Calculated properties

Within PBEsol, orthorhombic Al4In4As3Sb5 (#25) is found to have a volume of 29.3 Å3/atom.
Within LDA, rhombohedral Sc4Te2Se (#166) (-1% biaxial strain in the (0001) plane) is found to have a density of states within about 0.2 eV of the Fermi energy of 0.994 states/eV per atom.
orthorhombic GaInPAs (#24) (-1.5% uniaxial strain along [010], other dimensions held) was studied in PBEsol, where its avg. NN distance rNN equals 2.431 Å, its minimum first-shell coordination distance d_min of Ga equals 2.372 Å and its longest Ga–neighbour distance in the first coordination sphere equals 2.461 Å.
Within GFN1-xTB (tight binding), diamond cubic Si (Fd-3m) (remark: without LO-TO splitting) is found to have a maximum zone-center phonon frequency (no LO-TO splitting) of 440 cm⁻¹. In the lab, it shows a highest zone-centre phonon of 520.2 cm⁻¹ (diamond, single crystal, 298 K, Raman scattering).
Within PBE, wurtzite SiC (-1% uniaxial strain along [1-100]) (remark: without LO-TO splitting) is found to have a maximum zone-center phonon frequency (no LO-TO splitting) of 819 cm⁻¹. Experimentally, unstrained SiC (3C (zinc blende), F-43m) has a highest zone-centre phonon of 797.5 cm⁻¹ (292 K, FTIR reflectance).
3R-TaSe2 was studied in PBE+D3(BJ), where its volume equals 21.2 Å3/atom. When TaSe2 (P63/mmc) is measured, the volume is 21.75 Å³/atom (diffraction).
tetragonal ThSb2 (#129) was studied in r2SCAN, where its minimum optical phonon frequency ω_min at the Γ point (imaginary modes negative) equals 48.22 cm⁻¹.
Within PBEsol, a sheet of MoSeTe (remark: doubtful) is found to have an electron affinity χ of 3.45 eV.
Within PBEsol, rhombohedral GaB12C2 (#166) (-1.2% uniaxial strain along [0001]) is found to have a volume of 7.7 Å3/atom.
Within PBE, trigonal ZrCo2Si6 (#164) (+2% biaxial strain in the (11-20) plane) is found to have a volume of 15.0 Å3/atom.
orthorhombic VMo3S8 (#25) (+0.5% biaxial strain in the (010) plane) was studied in GFN1-xTB (tight binding) (remark: doubtful: it relaxed to a cell whose proportions differ from the given one's by over 8%), where its density of states within about 0.4 eV of the Fermi energy equals 0.475 states/eV per atom, its strain energy equals 0.492 meV atom⁻¹ and its average in-plane stress (tensile positive) equals 0.779 GPa.
Within PET-OMat-S (machine-learned potential), Ni is found to have a volume of 10.8 Å3/atom. When Ni (Fm-3m) is measured, the volume is 10.94 Å³/atom (diffraction).
trigonal Hf3S4Se2 (#164) was studied in HSE06@PBE, where its calculated electronic band gap equals 0.88 eV.
Within PBEsol, trigonal Ta2VCN2 (#156) is found to have a volume of 10.2 Å3/atom.
tetragonal Cd4SeTe3 (#115) was studied in HSE06@PBE, where its calculated electronic band gap equals 1.35 eV.
Within PBE, rhombohedral Ga5As3Sb2 (#160) (at 6 GPa) is found to have a change in cell volume of -8.809 %.
Within PBEsol, hexagonal NbLiO2 (#187) (remark: doubtful: it includes the strain energy of another functional's geometry) is found to have a formation energy per atom of -1.92 eV atom⁻¹.
Within PBEsol, trigonal Sc2GaN3 (#156) is found to have an effective mass of electrons of 0.31 m_e.
Within PBE+U, tetragonal Ti2PbSrO6 (#121) (remark: doubtful) is found to have a direction-averaged hole mass mh (harmonic mean) of 1.527 m_e.
Within PET-MAD-S 1.6 (machine-learned potential), 10H-ZnS (+4.5% uniaxial strain along [0001]) is found to have a volume of 20.1 Å3/atom. Measurements on unstrained ZnS (10-layer polytype, P63mc) find a volume of 19.76 Å³/atom (diffraction).
rock-salt YS (#225) was studied in LDA, where its bulk elastic modulus equals 114 GPa. Experimentally, it has a bulk modulus of 93 GPa.
trigonal AlGa2Sb2As (#156) was studied in PET-OMat-S (machine-learned potential), where its Hill-averaged shear modulus GH equals 31.28 GPa, its Hill-averaged Young's modulus equals 77.70 GPa, its elastic stiffness constant C11 equals 97.29 GPa, its elastic stiffness constant C12 equals 29.88 GPa, its elastic stiffness constant C13 equals 22.92 GPa and its elastic stiffness constant C33 equals 105.6 GPa.
Within PBE+U, trigonal Cr2TlLi3F12 (#147) is found to have an a of 5.135 Å and a unit-cell parameter c of 9.502 Å.
Within r2SCAN, hexagonal Mo5Ge3 (#193) is found to have a volume of 15.2 Å3/atom.
tetragonal Zr2PbBaO6 (#123) (-0.5% biaxial strain in the (001) plane) was studied in HSE06@PBE, where its calculated electronic band gap equals 4.66 eV.
monoclinic MoWS2Te2 (#8) (-0.75% biaxial strain in the (100) plane) was studied in r2SCAN, where its direction-averaged hole mass mh (harmonic mean) equals 1.546 m_e.
orthorhombic TaTiO4 (#65) was studied in PET-OMat-S (machine-learned potential), where its volume equals 11.5 Å3/atom.
Within MACE-MPA-0 (machine-learned potential), hexagonal PbHgRu4 (#187) is found to have a Hill-averaged shear modulus GH of 39.70 GPa, a Hill-averaged Young's modulus of 111.3 GPa, an elastic stiffness constant C11 of 255.1 GPa, an elastic stiffness constant C12 of 188.2 GPa, an elastic stiffness constant C13 of 109.7 GPa and an elastic stiffness constant C33 of 382.3 GPa.
Within PBE, Ge3Si3N8 (R-3m) (+0.5% biaxial strain in the (0001) plane) is found to have a calculated electronic band gap of 1.66 eV.
Within LDA, monoclinic NiRuSi4 (#12) is found to have a density of states within about 0.4 eV of the Fermi energy of 0.262 states/eV per atom.
orthorhombic Ta3N5 (#63) (-3.6% biaxial strain in the (001) plane, other dimensions held) was studied in PBE, where its avg. NN distance rNN equals 1.954 Å, its minimum first-shell coordination distance d_min of N equals 1.916 Å and its longest N–neighbour distance in the first coordination sphere equals 2.210 Å.
tetragonal TaLaO4 (#119) (+1% uniaxial strain along [110], other dimensions held) was studied in HSE06@PBE, where its calculated lowest direct band-gap energy E_dir equals 4.763 eV.